Computed values

Compound & Symmetry & Case & experiment & Theory & Remark & Result \\
\hline
V3Al & Pm-3n & - & - & HSE06 & doubtful & volume per atom 14 Å³/atom \\
As2OSeS & P1 & -1.6% biaxial strain in the (010) plane & - & r2SCAN+D3(BJ) & - & volume per atom 21 Å³/atom \\
CaAgZnSi2 & I-4m2 & +1.5% biaxial strain in the (001) plane & - & HSEsol & without LO-TO splitting & highest Γ-point phonon frequency 473 cm^-1 \\
Ni2CuIn4 & I4/mmm & - & - & PBEsol & - & resistivity ρ at 300 K 12 μΩ cm \\
ZrTa2Mo6 & P-31m & - & - & HSE12s+SOC & - & calculated band gap 0.0 eV \\
Ba2Ga2TaNbO10 & P-1 & - & - & DD-r2SCANH+SOC & - & calculated minimum direct band gap 5.761 eV \\
IrRh7 & Fm-3m & - & - & PBEsol & - & min. optical phonon freq. at Γ (imag. as negative) 124.2 cm^-1 \\
Mg3Rh2Au & Cmmm & on the lattice of Mg3Rh2Ni & - & AM05 & - & DOS within ~0.2 eV of EF 0.217 states/eV per atom \\
CaLu2S3 & P-3m1 & - & - & PET-OMat-S (machine-learned potential) & - & volume per atom 21 Å³/atom \\
CaFI & P4/nmm & - & - & HSE06 & - & calculated band gap 5.5 eV \\
AgMn2InTe4 & I-42m & +1.5% biaxial strain in the (001) plane & - & PBEsol+U & - & calculated minimum direct band gap 1.104 eV \\
Ti5NbAl2C4 & P3m1 & - & - & MS-B86bl & - & volume per atom 13 Å³/atom \\
SrLi4P2 & R-3m & - & - & PET-MAD-S 1.6 (machine-learned potential) & - & min. optical phonon freq. at Γ (imag. as negative) 119.8 cm^-1 \\
FeCo2Ga & Fm-3m & -1.5% uniaxial strain along [111] & unstrained FeCo2Ga (Fm-3m): saturation moment per atom = 1.292 μB & SCAN+rVV10 & - & net spin moment 1.3 Bohr magnetons per atom \\
ZrTiSn & P4/nmm & - & - & r2SCAN & - & formation enthalpy -0.5 eV per atom \\
Pd2B & Pnnm & - & - & LDA & - & DOS within ~0.2 eV of EF 0.275 states/eV per atom \\
SiO2 & I4/m & - & SiO2 (quartz, P3121): band gap = 9.0 eV (approximate) & SOGGA & - & calculated band gap 6.2 eV \\
V5RuSi2 & P-4m2 & - & - & HSE06 & - & volume per atom 13 Å³/atom \\
Na2HfCl4Br2 & I4/m & - & - & r2SCAN+D3(BJ)-ATM & doubtful & mh* (harmonic average over directions) 2.027 m0 \\
NbRu2Ge & Fm-3m & - & - & HSE06 & - & volume per atom 14 Å³/atom \\
Ca4BiS2Br & I4/mmm & - & - & MACE-MPA-0 (machine-learned potential) & - & volume per atom 28 Å³/atom \\
Ta4Rh4Ga2BiSb & I-4 & - & - & HSE06 & - & min. optical phonon freq. at Γ (imag. as negative) 97.10 cm^-1 \\
Al2O3 & R3m & +1.5% biaxial strain in the (0001) plane & unstrained Al2O3 (R-3c): band gap = 8.8 eV & N12-SX & - & calculated minimum direct band gap 6.285 eV \\
Rh3Ni2 & C2/m & - & - & LDA & - & DOS within ~0.2 eV of EF 1.629 states/eV per atom \\
Be2Sn2P3Sb & C2 & - & - & HISS+SOC & - & calculated band gap 1.2 eV \\
RhCu8 & I4/mmm & - & - & MACE-MPA-0 (machine-learned potential) & - & volume per atom 12 Å³/atom \\
BaMgBiF & P4/nmm & - & - & r2SCAN & - & conduction-band effective mass 0.34 m0 \\
Ca6HfS8 & Fm-3m & - & - & r2SCAN+D3(BJ) & - & εs 11 \\
VRuSi & I4mm & on the lattice of MoRuSi & - & r2SCAN+D3(BJ)-ATM & - & DOS within ~0.2 eV of EF 0.773 states/eV per atom; average electron speed at the Fermi level 2.963 10⁵ m/s; ħω_p (directional average) 4.092 eV; Drude ħω_p (ab-plane component) 3.757 eV; unscreened plasma frequency along c 4.690 eV; direction-averaged ρλ 10.98 10⁻¹⁶ Ω m² \\
Ba4SnSiO8 & Pm & - & - & PBEsol & - & calculated minimum direct band gap 3.352 eV \\
1T-hafnium disulfide & P-3m1 & at 2 GPa & - & evGW0@PBEsol & - & calculated minimum direct band gap 2.934 eV \\
half-Heusler TiPdSn & - & - & - & LDA & - & volume per atom 19 Å³/atom \\